DFT results

Sc$_{2}$TiN$_{3}$ in P$\bar{3}$m1, double counting: following, bands: r2scan, kelvin: 600 by r2SCAN+DMFT at 600 K, paramagnetic => DMFT spectral gap in the paramagnetic state 0.0 eV, mass renormalisation factor within DMFT 1.12, instantaneous local moment from dynamical mean-field theory 1.354 μB
P2Cl4 in P-1 by rev-vdW-DF2 => volume 27.2 Å³ per atom
V$_{7}$O$_{13}$ in P1 by r2SCAN+U => largest atom-resolved magnetic moment 1.38 μB, μ$_{0M}$ 0.52 T, energy by which FM order is favored over the best competing order 7 meV per magnetic atom
Ca3TeO6 in P21/c, (11-3) surface by r2SCAN+rVV10 => surface formation energy 1.51 J/m^2
LiZnPS$_{4}$ in I$\bar{4}$ by r²SCAN => volume 21.4 Å³ per atom [experiment: volume = 20.96 Å³/atom (diffraction)]
NaMg$_{4}$As$_{3}$ in R$\bar{3}$m by r²SCAN => calculated band-gap energy 1.47 eV
Ti$_{4}$ZnGa$_{5}$ in P4/m, (211) surface by r²SCAN => surface formation energy 1.56 J/m^2
ZrMnPt$_{6}$ in P4/mmm by r²SCAN => largest atom-resolved magnetic moment 4.20 μB, μ$_{0M}$ 0.46 T, magnitude of the spin polarization at the Fermi level 2 %, energy by which FM order is favored over the best competing order 6 meV per magnetic atom
HfTa$_{2}$B$_{4}$ in Immm, (114) surface by r²SCAN => electron work function 3.85 eV
ScRh$_{3}$B$_{2}$ in P6/mmm by r²SCAN (remark: the magnetic order is undecided) => largest atom-resolved magnetic moment 0.24 μB, μ$_{0M}$ 0.00 T, magnitude of the spin polarization at the Fermi level 0.00 %, energy by which FM order is favored over the best competing order -1 meV per magnetic atom
MnTi3V2(PO4)6 in R3 by r2SCAN+U => calculated density 3.26 g/cm³, decomposition energy ΔE$_{d}$ (compound minus competing phases) 28 meV atom⁻¹
double perovskite Sr$_{2}$NdRuO$_{6}$, (111) surface by r²SCAN => surface formation energy 1.09 J/m^2
Sc$_{2}$FeRu$_{2}$Rh$_{3}$B$_{2}$ in Pbam, (011) surface by r²SCAN => electron work function 3.81 eV
K$_{2}$BaF$_{4}$ in I4$_{1}$/amd by diffusion Monte Carlo on cohesion (with LDA's fixed nodes, against r2SCAN) => cohesive energy correction ΔE$_{coh}$ from diffusion quantum Monte Carlo -0.06 eV per atom
Ti$_{2}$NbC$_{3}$ in P$\bar{3}$m1 by r²SCAN => G-modulus 207 GPa, modulus of elasticity in tension 498 GPa
ordered MgTe$_{0.2}$Se$_{0.8}$ in Immm by r²SCAN => volume 21.7 Å³ per atom